Calculated properties

rock-salt SrSe [Fm-3m], -1.2% uniaxial strain along [001] / GW (G0W0 from PBE) / calculated Eg^dir 4.069 eV; vs observed: unstrained SrSe (Fm-3m): smallest direct gap 4.47 eV (single crystal, optical spectra)
tetragonal VTaO4 [I41md] / r²SCAN / unit-cell parameter a 6.622 angstrom / c-axis lattice parameter 6.069 angstrom / calculated density 7.385 g/cm³ / mean nearest-neighbor separation 1.967 angstrom
trigonal SnPb5C4Ge2 [P3m1], at 0.5 GPa / PBEsol / volume strain εV -0.725 %
orthorhombic MnSiN2 (manganese silicon nitride) [Pna21], +3% shear strain between [100] and [001] / PBE / calculated Eg^dir 1.664 eV
monoclinic Ga2Al2N2AsP [P2], +1.5% biaxial strain in the (001) plane, other dimensions held / r²SCAN (remark: doubtful) / N(E) within ~0.2 eV of EF 0.059 states/eV per atom
rhombohedral SnZrTe3 [R3m] / SevenNet-l3i5 (machine-learned potential) / volume per atom 37.5 Å³ per atom
tetragonal CrN (chromium nitride) [I4/mmm], -1% uniaxial strain along [001] / revPBE / net spin moment 0.00 μB/atom
trigonal MnPdTe2 [P-3m1], -1.5% uniaxial strain along [0001] / SevenNet-0 (machine-learned potential) / volume per atom 22.8 Å³ per atom
RbBaI3 [Pnma], on the lattice of RbPbI3 / B3LYP / calculated energy band gap 4.67 eV
rhombohedral CuCrSe2 (copper chromium diselenide) [R-3m] / PET-OMat-S (machine-learned potential) / volume per atom 17.8 Å³ per atom; vs observed: CuCrSe2 (R3m): volume 18.89 Å³/atom (diffraction)
orthorhombic Mn2Fe2PdNi11 [Amm2] / PBEsol / unit-cell parameter a 3.524 angstrom / length of lattice vector b 14.16 angstrom / c-axis lattice parameter 7.073 angstrom / calculated density 9.161 g/cm³ / mean nearest-neighbor separation 2.450 angstrom / distance from iron to the closest atom in its first coordination shell 2.444 angstrom
wurtzite gallium phosphide [P63mc] / PBE / Debye characteristic temperature from elastic data 425.3 K; vs observed: GaP (zincblende, F-43m): Debye temperature 460 K (0 K)
ZrTi3Si8 [C222] / PET-OMat-S (machine-learned potential) / volume per atom 14.8 Å³ per atom
cubic rhenium trioxide / PBEsol / mean Fermi velocity ⟨vF⟩ 8.620 10⁵ m/s
monoclinic Fe2NiCu [Cm] / PBE / net spin moment 1.35 μB/atom
rhombohedral Si2VMo2N5 [R3m], -1.5% uniaxial strain along [0001] / PET-OMAD-S (machine-learned potential) / volume per atom 8.7 Å³ per atom